Computed values

brownmillerite Ca2Al2O5
functional: r²SCAN
heat of formation: -3.31 eV per atom
measured: Ca2Al2O5 (phase not stated): formation enthalpy = -704 kcal/mol, or -3.39 eV/atom (298 K)

Mn3Pd5 (Cmmm)
functional: revTPSS
heat of formation: -0.31 eV per atom

L10 CuAu
functional: r²SCAN
heat of formation: -0.06 eV per atom
measured: formation enthalpy = -18 kJ/mol (at 320 K, by liquid tin solution calorimetry)

Ti4Ta2C5 (C2/m)
functional: r²SCAN
heat of formation: -0.96 eV per atom